Computed values

Within r2SCAN+U, with HSE06's ε∞, nickel tellurite (NiTeO3) (No. 62) is found to have a frequency of the highest optical mode at the Γ point (LO–TO splitting included) of 728 1/cm.
Zr3N (No. 194) was studied in DFT-r2SCAN, where its net magnetic moment μ equals 0.00 μ_B/atom.
Within DFT-r2SCAN, Pt2CuAl (111) (No. 123) is found to have a γ_surf of 1.71 J/m2.
TaNb4Se2S2 (No. 12) was studied in DFT (LDA), where its modulus of rigidity (G) equals 69 GPa and its E-modulus equals 179 GPa.
Within r2SCAN+rVV10, the (201) surface of Zr2N (P42/mnm) is found to have a γ_surf of 2.59 J/m2.
Rh2CrSn (No. 139) was studied in DFT-r2SCAN, where its net magnetic moment μ equals 0.00 μ_B/atom.
Within DFT-r2SCAN, potassium plumbate (K2PbO3) (No. 193) is found to have a cell volume per atom of 16.2 Å³/atom. When it is measured, the volume is 15.87 Å³/atom (diffraction).
SrZr2Rh3 (P4/mmm) was studied in DFT-r2SCAN, where its formation enthalpy equals -0.70 eV atom⁻¹.
Ba3Ga2O6 (Ccce) was studied in DFT-r2SCAN, where its net magnetic moment μ equals 0.00 μ_B/atom.
Ce3GeO8 (No. 121) was studied in DFT-r2SCAN, where its crystal density equals 6.58 g cm⁻³, its energy above the lowest-energy combination of other phases equals 54 meV/atom and its cohesive energy equals 6.40 eV atom⁻¹.
Within r2SCAN+rVV10, Y5BSe4 (No. 87) is found to have a formation enthalpy of -1.81 eV atom⁻¹.
Ca6Pd5 (001) (No. 139) was studied in DFT-r2SCAN, where its γ_surf equals 0.47 J/m2.
BaLu2O4 (No. 63) was studied in DFT-r2SCAN, where its formation enthalpy equals -3.53 eV atom⁻¹.
Ge on S's site in Cd4ZnS5 (R3m) was studied in the study of a defect (r2SCAN, against HSE06's band edges), where its ΔH_f of the defect at E_F = E_VBM + E_g/2 in its most favorable growth limit equals 2.23 eV.
Within DFT-HSE06, Bi2MoO6 (No. 41) is found to have a lowest antisite pair formation energy of 1.90 eV.
Mn2SiO4 (Pnma) was studied in r2SCAN+U (on a learned potential's structures, which DFT didn't relax again where its forces were small, with any size correction from that potential's own relaxations), where its activation barrier for interstitial hydrogen migration in three dimensions equals 0.935 eV.